Computed values

Pb18TiSnO22 (I4), ISPIN = 1 by HSE06+D3 -> E_form -1.2 eV atom⁻¹
LiPrP (P4/nmm) by r²SCAN+rVV10 (remark: 4f moments left out) -> net spin moment 0.0 μB/atom
TiN by revTPSS -> cell volume per atom 9 Å3/atom [experiment: volume = 9.49 Å³/atom (diffraction)]
Cs2SeS (P21/c) by r2SCAN -> net spin moment 0.0 μB/atom